Simulation summary

Task: estimate the MS-PBEl result for BaHfPd2Sb2 (space group P-3m1).
Answer: cell volume per atom 24.5 A^3/atom

Task: estimate the r2SCAN+D3(BJ) result for Cd2Al2O4Se (space group P-3m1).
Answer: cell volume per atom 13.4 A^3/atom

Q: What does PBEsol give for AuS3SnY (space group Cmcm) ((001)-plane biaxial strain: +0.75%)?
A: The cell volume per atom is 23.7 A^3/atom.

Q: What does mBEEF give for AgTi2 (space group I4/mmm) (-2.25% axial strain in the [001] direction)?
A: The cell volume per atom is 16.9 A^3/atom.

Task: estimate the MACE-MPA-0 (machine-learned potential) result for CuMg4S5 (space group Immm).
Answer: cell volume per atom 17.4 A^3/atom

Task: estimate the PET-MAD-S 1.6+D3(BJ) (machine-learned potential) result for C14H16Cl2N2O6 (space group P-1).
Answer: cell volume per atom 9.5 A^3/atom
Experiment gives it a volume of 9.91 Å³/atom (180 K, diffraction).

Task: estimate the PET-OMat-S (machine-learned potential) result for CoNb7 (space group Im-3m).
Answer: cell volume per atom 17.3 A^3/atom

Q: What does r²SCAN give for PtN2 (space group Pa-3) (-0.5% biaxial strain in the (111) plane)?
A: The cell volume per atom is 9.3 A^3/atom.

Q: What does PBEsol+SOC give for tetragonal YC2 (space group I4/mmm) (-2% uniaxial strain along [110])?
A: The cell volume per atom is 13.3 A^3/atom.
Experiment gives unstrained YC2 (I4/mmm) a volume of 13.95 Å³/atom (diffraction).

Task: estimate the SevenNet-0 (machine-learned potential) result for Hf5Mn4Ru (space group P4/mmm).
Answer: cell volume per atom 15.9 A^3/atom

Task: estimate the PET-OMat-S+D3(BJ) (machine-learned potential) result for chalcopyrite silver gallium selenide.
Answer: cell volume per atom 24.7 A^3/atom
As measured, it has a volume of 24.42 Å³/atom (diffraction).

Task: estimate the MACE-MPA-0 (machine-learned potential) result for AsGa5P4 (space group R-3m).
Answer: cell volume per atom 17.2 A^3/atom

Q: What does PBEsol give for Cd3Hg3SSe5 (space group P3m1)?
A: The cell volume per atom is 28.1 A^3/atom.

Task: estimate the PBEsol result for Ni3Pt4Cu (space group P4/mmm) (+2% uniaxial strain along [001]).
Answer: cell volume per atom 13.0 A^3/atom

Q: What does r²SCAN give for Cl6MgTi (space group P3)?
A: The cell volume per atom is 23.8 A^3/atom.

Q: What does HSE06+D3 give for C6H6Se4 (space group P21)?
A: The cell volume per atom is 14.9 A^3/atom.